Stillinger-Weber (force field) run on WSSe, 2D sheet finished: lowest zone-center optical phonon frequency (negative if imaginary) = 201.3 cm^-1
HSE06@PBE run on ordered GeS₀.₅Se₁.₅ (C2), uniaxially strained by +1.6% along [001], zero transverse strain finished: calculated energy gap = 2.67 eV
DFT-PBE run on Bi₂Mn₂O₃Se₂ (I4/mmm), uniaxially strained by +3% along [100], zero transverse strain (remark: not the ground state) finished: net magnetization = 1.01 μB per atom
PBE+U run on Cs2Sb2Ni2O7 (P-3m1) finished: maximum local spin moment = 2.040 μ_B
DFT-PBEsol run on ordered Sc₀.₅Al₀.₅N (P4/mmm) finished: formation enthalpy = -1.82 eV/atom
DFT (LDA) run on SrAl2HfO6 (I-42m) finished: direction-averaged hole mass mh (harmonic mean) = 0.964 m_e
MACE-MPA-0 (machine-learned potential) run on α-cristobalite GeO₂ (P4₁2₁2) finished: GH = 24.54 GPa, Young's modulus E in the Hill approximation = 50.42 GPa, elastic constant C11 = 48.53 GPa, elastic constant C12 = 1.88 GPa, elastic constant C13 = 6.25 GPa, elastic constant C33 = 35.08 GPa [experiment: GeO2 (amorphous, vitreous): shear modulus = 18.9 GPa (77 K), Young's modulus = 43.3 GPa (298 K)]
DFT (r2SCAN) run on LaNbO₄ (Cmmm) finished: V/N = 14.8 Å3/atom [experiment: LaNbO4 (C2/c): volume = 13.85 Å³/atom (diffraction)]
PET-OMat-S (machine-learned potential) run on Mo₄Re (C2/m), (001) biaxial strain, ε = +1% finished: strain energy = 3.949 meV/atom, ⟨σ∥⟩ (tension positive) = 4.022 GPa
DFT-PBEsol run on KLiSnN₂ (P-4m2), (100) biaxial strain, ε = -1% finished: strain energy = 1.539 meV/atom, ⟨σ∥⟩ (tension positive) = -1.258 GPa
PET-MAD-S 1.6 (machine-learned potential) run on GaAlAsSb (R3m), (10-10) biaxial strain, ε = +2% finished: lowest zone-center optical phonon frequency (negative if imaginary) = 62.50 cm^-1
DFT (r2SCAN) run on CrSi₂ (P6₄22), +1.2% strain applied along the [0001] axis finished: lowest zone-center optical phonon frequency (negative if imaginary) = 210.1 cm^-1
vdW-DF-cx run on PdS₂ (Pbca), (001) biaxial strain, ε = -1% (remark: doubtful) finished: DOS near EF (about ±0.4 eV) = 0.173 states/eV per atom
SevenNet-0 (machine-learned potential) run on RbLaTiNbO₆ (F-43m) finished: lowest zone-center optical phonon frequency (negative if imaginary) = -164.1 cm^-1
PET-OMat-S+D3(BJ) (machine-learned potential) run on HfZrSnS₆ (P3m1), (0001) biaxial strain, ε = +2% finished: strain energy = 8.623 meV/atom, ⟨σ∥⟩ (tension positive) = 3.010 GPa
DFT-PBE run on PdNi₂Sn₂ (Pmma) finished: V/N = 16.3 Å3/atom
DFT (r2SCAN) run on zinc-blende CdTe (F-43m) (remark: without LO-TO splitting) finished: highest-frequency Γ mode without LO–TO splitting = 137 cm^-1 [experiment: highest zone-centre phonon = 141 cm⁻¹ (Raman scattering)]
HSE06@PBE run on GeSiO4 (C2), -1.5% uniaxial strain along [001] finished: calculated energy gap = 6.21 eV
PET-MAD-S 1.6 (machine-learned potential) run on HfNbAlC (P-3m1), +3% uniaxial strain along [0001] finished: strain energy = 7.334 meV/atom, uniaxial stress (tension positive) = 4.896 GPa
DFT (LDA) run on HfGeTiO6 (P3m1) finished: volumetric mass density = 7.756 g cm⁻³, mean nearest-neighbour distance = 2.015 Å, length of lattice vector a = 3.435 Å, cell length c = 8.275 Å, average nearest-neighbor distance at the 8-coordinate Ge site = 2.051 Å
rev-vdW-DF2 run on ordered WSe₀.₅Te₁.₅ (P-6m2) finished: formation enthalpy = -0.16 eV/atom
r2SCAN+rVV10 run on ordered GaP₀.₅As₀.₅ (R3m) finished: calculated energy gap = 1.42 eV [experiment: GaP0.5As0.5 (alloy, F-43m): band gap = 2.05 eV]
MACE-MPA-0 (machine-learned potential) run on MnPtBi (P4₂/mmc) finished: elastic constant C44 = 17.72 GPa, Poisson's ratio (Voigt–Reuss–Hill average) = 0.369, polycrystalline longitudinal elastic wave velocity vl = 3.219 km/s, polycrystalline transverse sound velocity = 1.467 km/s, Debye temperature from elastic constants = 175.4 K
DFT-PBE run on TaAs₂ (P6₂22) finished: V/N = 17.0 Å3/atom